1. Ca2In4SO7 (space group R3m): r2SCAN meta-GGA mean atomic volume 15.1 Å³ per atom
2. Mg$_{2}$SiO$_{4}$ (space group P$\bar{3}$m1, trigonal), uniaxial strain ∥ [11$\bar{2}$0]: +2.4%: rigid-ion Morse (force field) mean atomic volume 10.9 Å³ per atom [lab value: unstrained Mg2SiO4 (Pnma): volume = 10.37 Å³/atom (298 K, diffraction)]
3. Cs$_{2}$SrMnBr$_{6}$ (space group P$\bar{3}$m1, trigonal): PET-OMat-S (machine-learned potential) mean atomic volume 41.1 Å³ per atom
4. AgCu6In (space group P-6m2): PET-OMAD-S (machine-learned potential) mean atomic volume 13.2 Å³ per atom
5. MgAgCu$_{2}$ (space group I4/mmm, tetragonal): HISS+SOC mean atomic volume 15.0 Å³ per atom
6. K3AlGa2O6 (space group C2/m): r2SCAN meta-GGA mean atomic volume 11.8 Å³ per atom
7. CaMgPd$_{2}$Ga$_{2}$ (space group P$\bar{3}$m1, trigonal): MS2 mean atomic volume 18.9 Å³ per atom
8. AgIn$_{2}$AlF$_{6}$ (space group Fm$\bar{3}$m, cubic): PET-MAD-S 1.6 (machine-learned potential) mean atomic volume 15.2 Å³ per atom